formula & symmetry & case & theory & remark & result & lab value \\
\hline
Zn$_3$InAlO$_6$ (zinc indium aluminum oxide) & R3m, no. 160 & -0.75% uniaxial strain along [11-20] & GGA-PBE & - & electron band mass 0.23 m₀ & - \\
Pb$_6$Se$_5$Te & P3m1, no. 156 & - & r²SCAN & - & direction-averaged hole mass m$_h$ (harmonic mean) 0.324 m₀; elastic tensor component C$_{11}$ 46.04 GPa; elastic tensor component C$_{12}$ 49.56 GPa; elastic tensor component C$_{13}$ 12.60 GPa; elastic tensor component C$_{33}$ 102.6 GPa & - \\
ScTiBiAlO$_6$ & R3, no. 146 & +0.8% biaxial strain in the (0001) plane & CHGNet 0.3.0 (machine-learned potential) & - & strain energy per atom 0.953 meV per atom; mean in-plane normal stress in the tension-positive convention 1.558 GPa & - \\
θ-aluminum oxide & C2/m, no. 12 & +2% biaxial strain in the (001) plane & WC & - & computed minimum direct band gap 4.487 eV & unstrained Al2O3 (R-3c): band gap 8.8 eV \\
CoNiSi2 & P21 & +1% uniaxial strain along [001] & GGA-PBE & - & density of states N(E) averaged over approximately E$_F$ ± 0.2 eV 0.415 states/eV per atom; strain energy per atom 0.626 meV per atom; longitudinal stress in uniaxial tension (+) or compression (−) 1.957 GPa & - \\
BiInSb$_2$Te$_6$ & - & 2D slab & GGA-PBEsol & doubtful & ionization potential (IP) 5.0 eV & - \\
BeZnSe2 & P3m1 & +3% shear strain between [1-100] and [0001] & TASK & - & computed minimum direct band gap 3.895 eV & - \\
GeSc2Se2Te2 & Imm2 & - & PET-OMAD-S (machine-learned potential) & without LO-TO splitting & highest phonon wavenumber at q = 0 (without LO–TO splitting) 234 cm^-1 & - \\
Ba$_3$MgVO$_6$ (barium magnesium vanadium oxide) & C2/c, no. 15 & - & PBE+U & - & maximum site-projected spin moment 0.990 Bohr magnetons & - \\
Ag-Cu-Ni-Sn compound Ag$_2$Cu$_3$NiSn$_2$ & Amm2, no. 38 & -1% biaxial strain in the (001) plane & CHGNet 0.3.0 (machine-learned potential) & - & strain energy per atom 0.588 meV per atom; mean in-plane normal stress in the tension-positive convention -0.599 GPa & - \\
Al2PAs & P-4m2 & - & SevenNet-0 (machine-learned potential) & - & compression modulus 83 GPa & - \\
La$_3$AlO$_6$ (lanthanum aluminum oxide) & Pm, no. 6 & - & DFT-LDA & doubtful: it includes the strain energy of another functional's geometry & formation energy from the elements -3.6 eV per atom & - \\
ordered GaP$_{0.5}$As$_{0.5}$ & C2, no. 5 & - & GGA-PBE & - & lowest zone-center optical phonon frequency (negative if imaginary) 76.82 cm^-1 & - \\
Pr$_2$SnGe$_2$ (praseodymium tin germanide) & P4/mbm, no. 127 & - & GGA-PBEsol & - & magnetic moment 0.9 μB per atom & - \\
ordered PtGe$_{0.25}$Si$_{0.75}$ & Pm, no. 6 & - & RPBE & - & density of states N(E) averaged over approximately E$_F$ ± 0.2 eV 0.251 states/eV per atom & - \\
Sb$_2$Ti$_2$O$_7$ & Fd$\bar{3}$m, no. 227 & - & r²SCAN & - & electron band mass 0.74 m₀ & - \\